First-principles data

At the PBEsol level, trigonal Na2SrSe2 (sodium strontium selenide) (space group P-3m1, no. 164) shows a volume of 27 Å³/atom. According to HSE06, SrSn (space group Cmcm) has a volume of 35 Å³/atom. Experimentally, it has a volume of 33.92 Å³/atom (diffraction).